r²SCAN+rVV10 run on BiScTe3 (space group R3m), T = 300 K finished: 50% quantile of the κL-weighted phonon frequency distribution for a 100 nm grain size = 41 cm-1, 90% quantile of the κL-weighted phonon frequency distribution for a 100 nm grain size = 77 cm-1
r²SCAN run on MgTi2O5 (space group Cmc21) finished: highest LO frequency of the IR-active modes = 888 cm-1
r²SCAN run on BaZn2V2O8 (space group P-3) finished: E_form = -2.49 eV/atom
HSE06 + spin-orbit coupling run on SrBiGaO5 (space group C2/c), conduction-band electrons finished: S at carrier concentration 1e+18 cm⁻³ and T = 900 K = -514 uV/K, S at carrier concentration 1e+19 cm⁻³ and T = 900 K = -318 uV/K, S at carrier concentration 1e+20 cm⁻³ and T = 900 K = -142 uV/K
r²SCAN+rVV10 run on CuIn2AsTe2 (space group I-4m2) finished: heat capacity per unit mass at 300 K = 0.233 J g⁻¹ K⁻¹
r²SCAN run on InTaO4 (space group C2/m) (remark: without LO-TO splitting) finished: highest optical phonon frequency at Γ = 910 cm-1; vs expt.: InTaO4 (P2/c): highest zone-centre phonon 829 cm⁻¹ (powder, Raman scattering)
r²SCAN+rVV10 run on Ag2MnSnSe4 (space group Pmn21) (remark: may be too low, without LO-TO splitting) finished: high-frequency edge of the phonon DOS = 250 cm-1
r²SCAN run on CaPbF6 (space group Fm-3m) finished: volume = 20.0 Å³/atom